DFT results

PET-MAD-S 1.6 (machine-learned potential) gives chalcopyrite AgInTe2 (at 1 GPa) a volume of 33.3 Å³/atom. As measured, AgInTe2 (I-42d) at ambient pressure has a volume of 33.02 Å³/atom (diffraction). r²SCAN+D3(BJ)-ATM gives rhombohedral ScCuO2 (uniaxial strain ε = -2.4% along [1-100]) a volume of 12.4 Å³/atom. In the lab, unstrained ScCuO2 (R-3m) shows a volume of 12.75 Å³/atom (diffraction). r²SCAN gives gurimite (Ba3V2O8) (at 8 GPa) a volume of 14.6 Å³/atom. Measurements on Ba3V2O8 (R-3m) at ambient pressure find a volume of 15.70 Å³/atom (diffraction). PBEsol+D3(BJ) predicts that In4Al2PAs5 (space group P3m1) has a volume of 25.1 Å³/atom. GGA-PBEsol predicts that Sr4As2N (space group I4/mmm) has a volume of 27.4 Å³/atom. r²SCAN predicts that Nb2 V1 W3 (space group No. 123) has a volume of 16.0 Å³/atom. r²SCAN gives Al1 Ca1 Ge1 H1 (space group No. 156) a volume of 17.7 Å³/atom. MACE-MPA-0+D3(BJ) (machine-learned potential) predicts that Br7 Ca2 I1 Sr2 (space group No. 8) has a volume of 35.9 Å³/atom. HSE06 predicts that Au1 Ca1 Sb1 (space group No. 186) (uniaxial strain ε = +2.4% along [1-100]) has a volume of 25.2 Å³/atom. In experiments on unstrained Au1 Ca1 Sb1 (P63/mmc), the volume is 23.85 Å³/atom (diffraction). SevenNet-l3i5 (machine-learned potential) gives Ag8 Al1 (space group No. 139) (biaxially strained by -1.5% in the (110) plane) a volume of 17.5 Å³/atom. HSE06 predicts that Al1 Ce1 Ga1 Zn2 (space group No. 44) has a volume of 19.6 Å³/atom. GAM predicts that As1 Ga6 N5 (space group No. 157) has a volume of 13.8 Å³/atom. LDA gives ZrGeO4 (space group Cmmm) (+0.8% biaxial strain in the (010) plane) a volume of 11.1 Å³/atom. Experimentally, unstrained ZrGeO4 (I41/a) has a volume of 10.41 Å³/atom (diffraction). PET-OMAD-S (machine-learned potential) gives ilmenite-type ZnGeO3 (space group R-3) a volume of 9.9 Å³/atom. optB88-vdW predicts that Al1 F6 Na1 Sr1 (space group No. 149) has a volume of 14.2 Å³/atom. When Al1 F6 Na1 Sr1 (Pna21) is measured, the volume is 12.72 Å³/atom (diffraction). rVV10 predicts that Hf1 Pt1 Se6 Zr1 (space group No. 156) has a volume of 24.7 Å³/atom.